InScAl4N6 (space group Cm)
functional: MACE-MPA-0 (machine-learned potential)
lowest Γ-point phonon frequency excluding acoustic modes (imaginary reported as negative): 109.0 cm⁻¹

FeCoMnNi (space group Pmmm)
functional: PET-OMat-S (machine-learned potential)
lowest Γ-point phonon frequency excluding acoustic modes (imaginary reported as negative): 194.1 cm⁻¹

Cs2MnNiI6 (space group P-3m1)
functional: PET-OMat-S (machine-learned potential)
lowest Γ-point phonon frequency excluding acoustic modes (imaginary reported as negative): 20.90 cm⁻¹

In2AlAs3 (space group I-4m2)
functional: DFT (r2SCAN)
lowest Γ-point phonon frequency excluding acoustic modes (imaginary reported as negative): 55.17 cm⁻¹

Zr2Co2AsSb (space group R3m)
functional: DFT (PBE)
lowest Γ-point phonon frequency excluding acoustic modes (imaginary reported as negative): 129.7 cm⁻¹

BiSbSe3, 2D form
functional: PET-OMat-S (machine-learned potential)
lowest Γ-point phonon frequency excluding acoustic modes (imaginary reported as negative): 42.48 cm⁻¹

In2ZrN2S2 (space group P-6m2)
functional: DFT (PBE)
lowest Γ-point phonon frequency excluding acoustic modes (imaginary reported as negative): -219.9 cm⁻¹

cubic Rb2S, under 1.5 GPa pressure
functional: DFT (PBE)
lowest Γ-point phonon frequency excluding acoustic modes (imaginary reported as negative): 88.21 cm⁻¹
average high-frequency dielectric constant: 3.221

cubic SrTiO3 (space group Pm-3m), (001) in-plane biaxial strain of +1.6%, no out-of-plane cell relaxation
functional: DFT (PBE)
lowest Γ-point phonon frequency excluding acoustic modes (imaginary reported as negative): -212.3 cm⁻¹
average high-frequency dielectric constant: 6.430
experiment: unstrained SrTiO3 (cubic perovskite, Pm-3m): electronic permittivity 5.1 (single crystal, ellipsometry)

CdSiN2 (space group R3m)
functional: PET-OMat-S (machine-learned potential)
lowest Γ-point phonon frequency excluding acoustic modes (imaginary reported as negative): 112.9 cm⁻¹

MoRe3 (space group Pmm2)
functional: MACE-MPA-0 (machine-learned potential)
lowest Γ-point phonon frequency excluding acoustic modes (imaginary reported as negative): 67.80 cm⁻¹

Ba2HgZnO4 (space group P4/mmm), under biaxial strain of +2% in the (001) plane
functional: MACE-MPA-0 (machine-learned potential)
lowest Γ-point phonon frequency excluding acoustic modes (imaginary reported as negative): 38.62 cm⁻¹

SrCaNCl (space group R3m)
functional: PET-OMAD-S (machine-learned potential)
lowest Γ-point phonon frequency excluding acoustic modes (imaginary reported as negative): 116.5 cm⁻¹

wurtzite InN, (0001) in-plane biaxial strain of +3%, no out-of-plane cell relaxation
functional: MACE-MPA-0 (machine-learned potential)
lowest Γ-point phonon frequency excluding acoustic modes (imaginary reported as negative): 93.48 cm⁻¹

PbSnAs2 (space group P-6m2)
functional: PET-MAD-S 1.6 (machine-learned potential)
lowest Γ-point phonon frequency excluding acoustic modes (imaginary reported as negative): -47.56 cm⁻¹

MnB2 (space group P6/mmm), -1.2% biaxial strain in the (11-20) plane
functional: DFT (PBE)
remark: not the ground state
lowest Γ-point phonon frequency excluding acoustic modes (imaginary reported as negative): 379.1 cm⁻¹

InGa2AlO6 (space group Cm)
functional: DFT (PBEsol)
lowest Γ-point phonon frequency excluding acoustic modes (imaginary reported as negative): 98.76 cm⁻¹

GaP (space group P63mc), on the lattice of GaAs
functional: DFT (PBE)
lowest Γ-point phonon frequency excluding acoustic modes (imaginary reported as negative): 82.75 cm⁻¹

ordered Sc0.5Ga0.5N (space group P3m1), under biaxial strain of -2% in the (11-20) plane
functional: DFT (PBE)
lowest Γ-point phonon frequency excluding acoustic modes (imaginary reported as negative): 145.2 cm⁻¹
average high-frequency dielectric constant: 6.604
isotropically averaged refractive index n(λ → ∞): 2.570

MoIrAgCu (space group P3m1)
functional: MACE-MPA-0 (machine-learned potential)
lowest Γ-point phonon frequency excluding acoustic modes (imaginary reported as negative): 48.47 cm⁻¹

InI, 2D form, in-plane uniaxial ε = -0.5%, ⊥ shortest lattice translation
functional: DFT (PBE)
lowest Γ-point phonon frequency excluding acoustic modes (imaginary reported as negative): 25.78 cm⁻¹

ZrMoSi4 (space group Cmme)
functional: PET-OMAD-S (machine-learned potential)
lowest Γ-point phonon frequency excluding acoustic modes (imaginary reported as negative): 103.1 cm⁻¹

PtBi4 (space group P4/nbm)
functional: DFT (PBE)
lowest Γ-point phonon frequency excluding acoustic modes (imaginary reported as negative): 40.82 cm⁻¹

1T-TiSe2, under biaxial strain of +1.5% in the (0001) plane
functional: DFT (LDA)
lowest Γ-point phonon frequency excluding acoustic modes (imaginary reported as negative): 143.2 cm⁻¹

half-Heusler ZrPdSn, under biaxial strain of +0.75% in the (111) plane
functional: DFT (PBE)
lowest Γ-point phonon frequency excluding acoustic modes (imaginary reported as negative): 163.9 cm⁻¹

CaMgZn4As4 (space group P2/m), under biaxial strain of -3.6% in the (001) plane
functional: PET-OMAD-S (machine-learned potential)
lowest Γ-point phonon frequency excluding acoustic modes (imaginary reported as negative): 66.94 cm⁻¹

CdMgSSe (space group P3m1)
functional: MACE-MPA-0 (machine-learned potential)
lowest Γ-point phonon frequency excluding acoustic modes (imaginary reported as negative): 58.99 cm⁻¹

La3ScAg4 (space group Im-3m)
functional: PET-OMat-S (machine-learned potential)
lowest Γ-point phonon frequency excluding acoustic modes (imaginary reported as negative): -33.60 cm⁻¹

NaScF4 (space group R-3m)
functional: DFT (PBEsol)
lowest Γ-point phonon frequency excluding acoustic modes (imaginary reported as negative): 123.4 cm⁻¹
average high-frequency dielectric constant: 2.414
isotropically averaged refractive index n(λ → ∞): 1.554
birefringence Δn (ne − no): 0.000
experiment: NaScF4 (hexagonal): refractive index 1.431 (at 589 nm, in the basal plane)

BiTeI, 2D form
functional: DFT (r2SCAN)
lowest Γ-point phonon frequency excluding acoustic modes (imaginary reported as negative): 59.85 cm⁻¹

ordered AlP0.5As0.5 (space group R3m), under biaxial strain of +1.5% in the (11-20) plane
functional: DFT (PBEsol)
lowest Γ-point phonon frequency excluding acoustic modes (imaginary reported as negative): 88.03 cm⁻¹

ordered Hf0.5Ti0.5N (space group Pmmn)
functional: vdW-DF-C09
lowest Γ-point phonon frequency excluding acoustic modes (imaginary reported as negative): 149.7 cm⁻¹